The (100) surface plane of Sr2GaNbO6 [I4/m, tetragonal] (thickness t = 11.1 Å) was studied in DFT (PBEsol), where its computed smallest direct gap equals 2.931 eV. In experiments on bulk Sr2GaNbO6 (I4/m), the band gap is 3.8 eV (powder, diffuse reflectance).